Calculated properties

NaBiS2 (I41/amd) by SevenNet-l3i5+D3(BJ) (machine-learned potential) => volume per atom 23 Å3/atom
rock salt MnTe (Fm-3m) by GGA-PBEsol (remark: not the ground state) => volume per atom 22 Å3/atom [expt.: volume 26.73 Å³/atom (diffraction)]
ordered InP0.5As0.5 (P3m1), ordered P3m1 structure with 38% unlike-atom pairs by PET-OMat-S (machine-learned potential) => volume per atom 28 Å3/atom
Ga5AlN6 (R3), under uniaxial strain of +1% in the [0001] direction by GFN1-xTB (tight binding) => volume per atom 13 Å3/atom
Ge9Si (R3m), -2% uniaxial strain along [11-20] by GFN1-xTB (tight binding) => volume per atom 24 Å3/atom
Rb7VAs4 (Pmn21) by GGA-PBE => volume per atom 37 Å3/atom
rock-salt RbCl (Fm-3m) by LDA => volume per atom 32 Å3/atom [expt.: volume 35.60 Å³/atom (diffraction)]
V3Al3B5 (P63/mmc) by GGA-PBE => volume per atom 11 Å3/atom